First-principles data

crystal; symmetry; case; functional; remark; magnetization M [Bohr magnetons per atom]; expt.
Ni5Pd2Pt2; C2/m, no. 12; -; N12; -; 0.5; -
BiU2N2; I4/mmm, no. 139; -; PBEsol+SOC; -; 0.5; -
Ni3Fe2Mn; P4/nmm, no. 129; (100) face, d_slab = 5.2 Å; DFT (PBEsol); -; 1.9; -
AlFe3; P6_3/mmc, no. 194; (10-11) face, d_slab = 9.0 Å; r2SCAN meta-GGA; -; 2.0; -
RhFe2Ti; -; (110) thin film, slab thickness of about 8 Å; r2SCAN meta-GGA; doubtful; 1.2; -
PdCo5; P4/mmm, no. 123; (110) face, d_slab = 3.6 Å; AM05; -; 1.6; -
Na3Li2RuO4; C2; -; SCAN+rVV10; -; 0.3; -
D03 Fe3Ge; -; -; r2SCAN meta-GGA; -; 1.8; saturation moment per atom = 1.323 μB (saturation magnetisation)
CoNiSi; Pnma; (110) surface, 5.9 Å film; vdW-DF-cx; -; 0.3; -
Ru2Cr; C2/m, no. 12; (001) face, d_slab = 6.0 Å; r2SCAN meta-GGA; doubtful; 0.6; -
CoTeMoO6; P2_12_12, no. 18; free-standing 2D crystal, 1L nanosheet; r2SCAN meta-GGA; not the ground state; 0.3; -
Ti2WO6; -; (10-10) thin film, approximately 13 Å thick, indexed in the ordered unit cell, with Mo on the outermost Ti sites; HSE06 hybrid DFT; -; 0.2; -
Sn4Ni2Co; C2/m, no. 12; (110) face, d_slab = 3.8 Å; HSE03; doubtful; 0.3; -
V3SrO8; C2/m, no. 12; (110) face, d_slab = 4.7 Å; r2SCAN meta-GGA; -; 0.1; -
H2CoO2; P-3m1; sheet, 1 layer; HSE06 hybrid DFT; -; 0.6; -
LaFeSi2; Cmcm; (100) surface, 6.2 Å film; optB88-vdW; -; 0.5; -
NiPtCo2Fe2; P-3m1, no. 164; (11-20) face, d_slab = 8.1 Å; HISS; doubtful: the cells may be in different spin or electronic states, so their differences needn't come from the stated change; 2.0; -
α″-Fe8N; -; (101) face, d_slab = 4.1 Å; HSE06 hybrid DFT; -; 2.7; -
MnCaCl4; P2/m, no. 10; -; BEEF-vdW; -; 0.8; -
Sn6Ru4Gd; I-42m, no. 121; (100) face, d_slab = 10.2 Å; HISS; -; 0.9; -
Ga2CoIr; P4/mmm, no. 123; (110) face, d_slab = 6.3 Å; HSE06 hybrid DFT; -; 0.5; -
Ga4Zr4TiHf; P4/m, no. 83; -; HSE06 hybrid DFT; -; 0.4; -
Al2Co2Ti; R3m, no. 160; (11-20) face, d_slab = 8.2 Å; BLYP; doubtful: the cells may differ in a second way, such as a distortion that only some of them made, so their differences needn't come from the stated change; 0.1; -
Co6Ti7; R-3m, no. 166; (10-11) face, d_slab = 4.2 Å; DFT (PBEsol); -; 0.2; -
Au2FeCoF12; P-1; -; TASK; -; 0.6; -
Nb2Fe2O7; C2/m, no. 12; (110) face, d_slab = 10.0 Å; PBEsol+U; -; 0.7; -
Ni2PdCo; P4/mmm, no. 123; (110) face, d_slab = 3.6 Å; DFT (PBEsol); -; 0.9; -
Al5Cu2CoRh2; Amm2, no. 38; (010) face, d_slab = 4.2 Å; DFT (PBEsol); -; 0.0; -
CoIrTi4; P4/mmm, no. 123; -; DFT (PBEsol); doubtful: the run may have ended in a false, metastable or unconverged electronic or spin state; 0.0; -
Fe3Ni3Pd2; Cmmm; -; WC; -; 1.4; -
Mo2BaF8; Immm, no. 71; (010) face, d_slab = 4.2 Å; HSE06 hybrid DFT; not the ground state; 0.5; -
MgSc2Co; P4/mmm; (110) surface, 4.4 Å film; HISS; -; 0.3; -